Computed values

crystal & symmetry & system & functional & remark & result & experiment \\
\hline
CsCl-type LaAg & Pm$\bar{3}$m & - & optB88-vdW & - & bulk modulus 55 GPa & bulk modulus 48.9 GPa (270 K, from measured elastic constants) \\
platinum & - & - & AM05 & - & average volume per atom 14.9 Å3/atom & volume 15.09 Å³/atom (diffraction) \\
Tl2Ba2CaCu2O8 & I4/mmm & - & r2SCAN+rVV10 & - & heat of formation -1.77 eV atom⁻¹ & - \\
rock-salt magnesium sulfide & Fm$\bar{3}$m & - & r2SCANh & - & C$_{33}$ 153 GPa; C$_{44}$ 60.9 GPa; C$_{66}$ 60.9 GPa & - \\
delta-yttrium sulfide & - & - & rev-vdW-DF2 & - & average volume per atom 23.5 Å3/atom & volume 23.57 Å³/atom (293 K, diffraction) \\
Na$_{2}$CdGe$_{2}$S$_{6}$ & Cc & - & PBE0 & - & calculated bandgap energy 4.14 eV & - \\
InPS$_{4}$ & I$\bar{4}$ & r²SCAN-relaxed geometry & LC-ωPBE & - & calculated minimum direct band gap 8.77 eV & band gap 3.44 eV \\
siderite (FeCO3) & R-3c & - & PBE+U & of the electrons alone, at long wavelengths & refractive index (RI) 1.86; linear birefringence 0.267 & refractive index 1.789 (calcite type, geometric mean of ordinary (twice) and extraordinary indices), size of the birefringence 0.24 (siderite, at 589 nm) \\
AlSb & F-43m & - & DFT-HSE06 & of the electrons alone, at long wavelengths & refractive index (RI) 3.16; linear birefringence 0.000 & refractive index 3.4 (zincblende, at 785 nm) \\
BeAl6O10 & P21/c & - & DFT-PBE & - & lattice constant a 9.014 Å; length of lattice vector b 13.966 Å; cell length c 9.650 Å; lattice angle β 90.02 deg & - \\
LiBaB$_{9}$O$_{15}$ & R$\bar{3}$c & r²SCAN-relaxed geometry & r2SCAN with independent particles and HSE06's gap, where absorption reaches 1 per μm & - & calculated optical band gap 8.05 eV & - \\
ottemannite Sn2S3 & Pnma & - & revPBE & it relaxed far from the starting structure & average volume per atom 38.5 Å3/atom & volume 23.28 Å³/atom (diffraction) \\